{"formula": "SnCl3Br", "sg": "Pmn21", "case": "at 2 gigapascals", "xc": "rev-vdW-DF2", "volume [Å³/atom]": 28}
{"formula": "Co2SbPO6", "sg": "Cmcm", "xc": "DFT (PBEsol)", "remark": "not the ground state", "volume [Å³/atom]": 12}
{"formula": "In13C2", "sg": "R-3m", "xc": "DFT (PBEsol)", "volume [Å³/atom]": 28}
{"formula": "Sn7Ge2Si5", "sg": "R3m", "xc": "DFT (PBEsol)", "volume [Å³/atom]": 27}
{"formula": "In6As5Sb", "sg": "P3m1", "xc": "MACE-MPA-0+D3(BJ) (machine-learned potential)", "volume [Å³/atom]": 30}
{"formula": "Tl2Ag2SeS", "sg": "I-4m2", "xc": "DFT (PBEsol)", "volume [Å³/atom]": 23}
{"formula": "Sr2PbO4", "sg": "Cmce", "observed": "Sr2PbO4 (Pbam): volume 15.47 Å³/atom (diffraction)", "xc": "PBEsol+D3(BJ)", "volume [Å³/atom]": 16}
{"formula": "Mg2Zn4Se5S", "sg": "P1", "xc": "DFT (r2SCAN)", "volume [Å³/atom]": 23}
{"formula": "FeAl2B2", "sg": "P4/mbm", "xc": "DFT (PBEsol)", "volume [Å³/atom]": 9}
{"formula": "GeMg3O4", "sg": "R-3m", "xc": "SevenNet-0 (machine-learned potential)", "volume [Å³/atom]": 11}
{"formula": "Sb4Te4Se3S", "sg": "P1", "case": "-3% uniaxial strain along [010]", "xc": "DFT (r2SCAN)", "volume [Å³/atom]": 31}
{"formula": "tetragonal molybdenum monoboride", "case": "-4.5% [001] uniaxial strain", "observed": "unstrained MoB (I41/amd): volume 10.23 Å³/atom (diffraction)", "xc": "MACE-MPA-0 (machine-learned potential)", "volume [Å³/atom]": 10}
{"formula": "MoGaO4", "sg": "Cmmm", "xc": "DFT (PBEsol)", "volume [Å³/atom]": 10}
{"formula": "Nb4Mo", "sg": "R-3m", "xc": "DFT (r2SCAN)", "volume [Å³/atom]": 17}
{"formula": "Au8In", "sg": "I4/mmm", "xc": "DFT (r2SCAN)", "volume [Å³/atom]": 18}
{"formula": "RbMnTe2", "sg": "I-4m2", "xc": "SCAN", "volume [Å³/atom]": 35}